Simulation summary

Task: estimate the LAK result for HfTaCN (P3m1, No. 156).
Answer: average DOS within approximately ±0.2 eV of the Fermi level 0.175 states/eV per atom and Fermi velocity averaged over the Fermi surface 5.250 10⁵ m/s

Q: What does r2SCAN give for ZnSnN2 (Pmn21)?
A: The energy difference ΔE with respect to the Pna21 ordered configuration is 98.43 meV/atom.

Q: What does PET-MAD-S 1.6 (machine-learned potential) give for Al5N2Sb2As (C2)?
A: The lowest zone-center optical phonon frequency (negative if imaginary) is 100.6 1/cm.

Task: estimate the BLYP+D3 result for ZnSnSb$_{2}$ (I$\bar{4}$2d, No. 122) (uniaxially strained by -0.8% along [001]) (remark: doubtful: the differences between the cells may be largely numerical noise or rounding).
Answer: lowest zone-center optical phonon frequency (negative if imaginary) 37.06 1/cm

When FeO (Fm-3m) is measured, the volume is 10.12 Å³/atom (298 K, diffraction).
Task: estimate the CHGNet 0.3.0 (machine-learned potential) result for FeO (Fm-3m) (started as I4/mmm).
Answer: volume per atom 10.6 Å^3/atom

Q: What does SevenNet-l3i5+D3(BJ) (machine-learned potential) give for Li2MgTa2O7 (I4/mmm) (remark: without LO-TO splitting)?
A: The highest Γ-point phonon frequency is 815 1/cm.

Q: What does revPBE give for YZnPb (Imma, No. 74)?
A: The theoretical band gap is 0.00 eV.

Task: estimate the MACE-MPA-0 (machine-learned potential) result for Fe5Co4Pt (P4/mmm).
Answer: E$_{f}$ -0.06 eV/atom

Task: estimate the r²SCANh result for HfGeO$_{4}$ (P$\bar{4}$2$_{1}$m, No. 113).
Answer: theoretical band gap 4.16 eV

Task: estimate the PBE result for NiCu$_{3}$Al (R3m, No. 160).
Answer: volume per atom 12.4 Å^3/atom

Experimentally, Mg0.4Zn0.6O (alloy, wurtzite, P63mc) has an optical gap of 4.35 eV (film, 298 K, direct-gap plot, excitonic edge, barrier layer, optical transmittance).
Q: What does PBEsol give for ordered Mg$_{0.4}$Zn$_{0.6}$O (Imm2, No. 44) (under biaxial strain of -3% in the (010) plane)?
A: The theoretical minimum direct energy gap is 1.354 eV.

Task: estimate the PBE result for Ag$_{2}$TaNbO$_{6}$ (C2/c, No. 15) (remark: doubtful).
Answer: hole conductivity effective mass (directional harmonic mean) 2.135 m_0

Q: What does HSE06 give for In5AlP6 (P-4m2)?
A: The theoretical band gap is 1.84 eV.

Experiment gives unstrained Ta2O5 (phase not stated) a band gap of 4.2 eV (300 K).
Task: estimate the PBEsol result for Ta$_{2}$O$_{5}$ (Cmmm, No. 65) ([100] axis strained by +4.5%, remaining dimensions unchanged).
Answer: theoretical band gap 1.96 eV

Q: What does PET-OMAD-S (machine-learned potential) give for PbCd$_{5}$Se$_{6}$ (P3m1, No. 156) (under biaxial strain of -1.2% in the (0001) plane)?
A: The volume per atom is 29.3 Å^3/atom.

Task: estimate the PBEsol result for PbZnSe$_{2}$ (R$\bar{3}$m, No. 166) (under biaxial strain of -2.4% in the (0001) plane).
Answer: perpendicular strain ε$_{⊥}$ along the (0001) normal 2.335 %